DFT results

Calculations on Ag3TaTe2Se2 in Cmm2 with hybrid DFT (HSE06) yield a computed electronic band gap of 1.97 eV. Calculations on Zn3Ta2O8 (zinc tantalum oxide) in C2/c with DD-r2SCANH with spin-orbit coupling yield a computed electronic band gap of 6.47 eV. Experiment gives it a band gap of 4.5 eV (powder, UV-Vis diffuse reflectance). With hybrid DFT (HSE06), we obtain for Mg2In2Se5 in P-3m1 a computed electronic band gap of 1.45 eV. With hybrid DFT (HSE06), we obtain for Cu3VTe2Se2 in Cmm2 a computed electronic band gap of 1.20 eV. With DFT (r2SCAN), we obtain for the W-Mo compound W3Mo13 in Amm2 a computed electronic band gap of 0.00 eV. Calculations on chalcopyrite silver gallium telluride with HSEsol yield a computed electronic band gap of 1.21 eV. When AgGaTe2 (I-42d) is measured, the band gap is 1.32 eV (chalcopyrite, direct). Calculations on Ag2MgGeS4 in I-4 with hybrid DFT (HSE06) yield a computed electronic band gap of 2.46 eV. With DFT (r2SCAN), we obtain for Sc3SbSe2 in C2/c a computed electronic band gap of 0.00 eV. With hybrid DFT (HSE06), we obtain for Nd3GaO6 in Cmc21 (remark: 4f levels left out) a computed electronic band gap of 5.29 eV. With DFT (r2SCAN), we obtain for RaGe7N10 in Pc a computed electronic band gap of 2.81 eV. Calculations on HgS in P63mc with hybrid DFT (HSE06) yield a computed electronic band gap of 0.37 eV. As measured, HgS (hexagonal, P3121) has a band gap of 2.0 eV (300 K). Calculations on CaB4 in Pnma with hybrid DFT (HSE06) yield a computed electronic band gap of 0.26 eV.